| Formula | Space group | System | measured | Theory | Remark | Atomic volume [Å3/atom] |
|---|---|---|---|---|---|---|
| MnGa2Se4 | I-42m, No. 121 | - | MnGa2Se4 (I-4): volume 24.76 Å³/atom (diffraction) | PBE | not the ground state | 25.6 |
| ordered Sc0.5In0.5N | R-3m, No. 166 | at 4 GPa | - | rev-vdW-DF2 | - | 11.8 |
| ilmenite-type MgSnO3 | - | -0.75% uniaxial strain along [0001] | - | rigid-ion Morse (force field) | - | 11.4 |
| ordered AlP0.5Sb0.5 | R3m, No. 160 | - | - | PBEsol | - | 24.5 |